{"formula": "K2Hg3Te4", "sg": "P-43m", "case": "pressure: 1 GPa", "xc": "DFT-r2SCAN", "theoretical smallest direct gap [eV]": 0.368}
{"formula": "NiZnSe2", "sg": "R-3m", "case": "-1.6% (0001) biaxial strain", "xc": "DFT-r2SCAN", "volume [Å³/atom]": 16.6}
{"formula": "half-Heusler MgCuSn", "xc": "PET-OMAD-S (machine-learned potential)", "volume [Å³/atom]": 19.4, "expt.": "volume = 20.09 Å³/atom (diffraction)"}
{"formula": "dipotassium tetrachloroplatinate", "sg": "P4/mmm", "xc": "r2SCAN+rVV10", "volume [Å³/atom]": 28.0, "expt.": "volume = 29.23 Å³/atom (diffraction)"}
{"formula": "CrOBr", "case": "sheet, -3% biaxial strain in its plane", "xc": "DFT-r2SCAN", "largest spin moment on one atom [μB]": 2.878}
{"formula": "zirconium(IV) selenide", "case": "atomically thin sheet", "xc": "DFT-PBE", "hole mass (harmonic mean over directions) [m_e]": 0.178}
{"formula": "wurtzite gallium mononitride", "case": "+1% (0001) biaxial strain", "xc": "HSE06@PBE", "theoretical smallest direct gap [eV]": 3.087, "expt.": "unstrained GaN (wurtzite, P63mc): band gap = 3.39 eV (298 K)"}
{"formula": "Ba2SnTiO6", "sg": "Fm-3m", "case": "+1% (001) biaxial strain", "xc": "PET-OMat-S+D3(BJ) (machine-learned potential)", "energy relative to the unstrained cell [meV/atom]": 2.367, "mean in-plane stress, positive in tension [GPa]": 2.769}
{"formula": "Na2La2Si3O10", "sg": "I4/mmm", "xc": "DFT-PBEsol", "electron effective mass [m_e]": 0.43}
{"formula": "ordered Ba0.5Ca0.5TiO3", "sg": "P4/mmm", "xc": "rigid-ion Morse (force field)", "volume [Å³/atom]": 12.1}
{"formula": "rock-salt CsF", "sg": "Fm-3m", "xc": "DFT-PBEsol", "remark": "without LO-TO splitting", "highest zone-center phonon [cm-1]": 115, "expt.": "CsF (Fm-3m): highest zone-centre phonon = 127 cm⁻¹ (film, far-infrared transmission)"}
{"formula": "4H-SiC", "sg": "P63mc", "case": "+1% biaxial strain in the (0001) plane", "xc": "DFT-PBE", "volume [Å³/atom]": 10.7, "expt.": "unstrained SiC (24-layer polytype, R3m): volume = 10.37 Å³/atom (diffraction)"}